DFT results

Formula, Symmetry, experiment, Method, Formation energy [eV atom⁻¹]
KFeO2, Pna21, "KFeO2 (Pbca): formation enthalpy = -691 kJ/mol (298 K, thermochemical tables)", r2SCAN+U+rVV10, -1.79